Calculated properties

tetragonal NbAs in I41md, no. 109, under biaxial strain of -3% in the (100) plane
functional: GGA-PBE
atomic volume: 17.2 A^3/atom
measured: unstrained NbAs (I41md): volume = 17.39 Å³/atom (diffraction)

orthorhombic Ga3Al2N2Sb3 in Imm2, no. 44
functional: PBE+D3
Debye characteristic temperature from elastic data: 322.2 K

Ge2SSe, sheet
functional: HSE
remark: doubtful: the step to a band edge, which was taken from another method's bands, may not hold here
conduction band minimum below the vacuum level: 3.08 eV

BiPF10 in P-1, +3% biaxial strain in the (010) plane, other dimensions held
functional: HSE06@PBE
calculated min. direct gap: 3.895 eV